DFT results

Task: estimate the DFT (r2SCAN) result for a two-dimensional (2D) nanosheet of Zr₃NbTe₈ (R3̄m) (1L).
Answer: computed E_gap 0.00 eV

Task: estimate the DFT-PBEsol result for Sr2Y2Au2SeS5 (Pm).
Answer: computed E_gap 0.37 eV

Task: estimate the DFT (r2SCAN) result for the (100) surface plane of SnS (P4/nmm) (10.4 Å thick film).
Answer: computed E_gap 1.18 eV
When bulk SnS (Pnma) is measured, the band gap is 1.08 eV (300 K, optical absorption).

Task: estimate the BLYP result for Sr₂Zn₃Al (P6̄m2).
Answer: computed E_gap 0.00 eV

Q: What does TASK give for Pb₄MgSe₅ (I4)?
A: The computed E_gap is 1.93 eV.

Task: estimate the HISS result for the (100) surface plane of CdSe (Pmmn) (6.5 Å thick film).
Answer: computed E_gap 2.65 eV
In experiments on bulk CdSe (P63mc), the band gap is 1.74 eV (300 K).

Q: What does r²SCAN+rVV10 give for HfTiS4 (C2/m)?
A: The computed E_gap is 0.56 eV.

Task: estimate the DFT-PBEsol result for Rb₂AsOF₅ (I4mm).
Answer: computed E_gap 3.45 eV

Task: estimate the HISS result for the (0001) surface plane of Ag₇Cu₂ (R3̄) (13.6 Å thick film).
Answer: computed E_gap 0.00 eV

Q: What does hybrid DFT (HSE06) give for the (001) surface of In5Sn2 (C2/m) (14.7 Å film)?
A: The computed E_gap is 0.00 eV.

Q: What does HSEsol give for the (001) surface plane of CsZnBr₃ (C2/m) (17.4 Å thick film)?
A: The computed E_gap is 5.07 eV.

Q: What does DFT-PBEsol give for the (112̄0) surface plane of Zr₂N₂Te (P6₃/mmc) (3.7 Å thick film)?
A: The computed E_gap is 0.79 eV.

Q: What does HSE06+D3(BJ) give for W₃Mo₂S₇Se₃ (Cm)?
A: The computed E_gap is 1.44 eV.

Q: What does HISS give for the (010) surface plane of Li₂TlCl₃ (Immm) (12.8 Å thick film)?
A: The computed E_gap is 4.82 eV.

Task: estimate the DFT (LDA) result for the (0001) surface plane of C40 TiSi₂ (4.4 Å thick film).
Answer: computed E_gap 0.00 eV
In the lab, bulk TiSi2 (Fddd) shows a band gap of 0 eV (a metal, no gap).

Q: What does DFT-PBEsol give for the (110) surface plane of TiCoAl (Cmcm) (10.9 Å thick film)?
A: The computed E_gap is 0.00 eV.

Q: What does WC give for the (010) surface plane of LaCuO₃ (Pbcm) (19.0 Å thick film)?
A: The computed E_gap is 0.41 eV.

Q: What does DFT-PBEsol give for Mn₈Os₂SiGe (C2/m) (remark: doubtful: it relaxed to a cell whose proportions differ from the given one's by over 8%)?
A: The computed E_gap is 0.00 eV.

Q: What does hybrid DFT (HSE06) give for Mg3Zn5O8 (Pm)?
A: The computed E_gap is 3.24 eV.

Q: What does HSE03 give for Mn₂TiS₄ (C2/m)?
A: The computed E_gap is 0.00 eV.

Task: estimate the DFT (r2SCAN) result for the (001) surface plane of TiNiP (Pnma) (13.7 Å thick film).
Answer: computed E_gap 0.00 eV

Q: What does DFT (r2SCAN) give for Ag₅F₆ (C2/m)?
A: The computed E_gap is 0.00 eV.

Q: What does HISS give for the (100) surface plane of AgAl₃ (P4/nmm) (10.1 Å thick film)?
A: The computed E_gap is 0.00 eV.

Q: What does HISS give for a (101̄0)-oriented film of Cu₇Zn₂ (around 12 angstroms thick, outermost copper swapped out for nickel)?
A: The computed E_gap is 0.00 eV.

Q: What does DFT (r2SCAN) give for CsLiSeO₄ (F4̄3m)?
A: The computed E_gap is 4.93 eV.

Q: What does DFT (r2SCAN) give for the (001) surface plane of TlFeBr₃ (Pnma) (22.6 Å thick film)?
A: The computed E_gap is 1.08 eV.

Task: estimate the hybrid DFT (HSE06) result for the (101̄0) surface plane of La₂RuIr₃ (P6₃/mmc) (14.1 Å thick film).
Answer: computed E_gap 0.00 eV

Q: What does hybrid DFT (HSE06) give for the (100) surface plane of Sr₂CuO₂ClI (I4mm) (7.9 Å thick film)?
A: The computed E_gap is 0.00 eV.

Task: estimate the hybrid DFT (HSE06) result for FeCo₅ (P6̄2m).
Answer: computed E_gap 0.00 eV

Q: What does DFT (r2SCAN) give for a (001)-oriented film of HfTi₂Sb (thickness t ≈ 8 Å (ordered-cell indices), Ta substitution at the outermost Ti sites)?
A: The computed E_gap is 0.00 eV.

Task: estimate the hybrid DFT (HSE06) result for PdSi₂ (Pnnm).
Answer: computed E_gap 0.00 eV

Q: What does hybrid DFT (HSE06) give for the (100) surface plane of Mg₂YIn₃ (Cmmm) (9.0 Å thick film)?
A: The computed E_gap is 0.00 eV.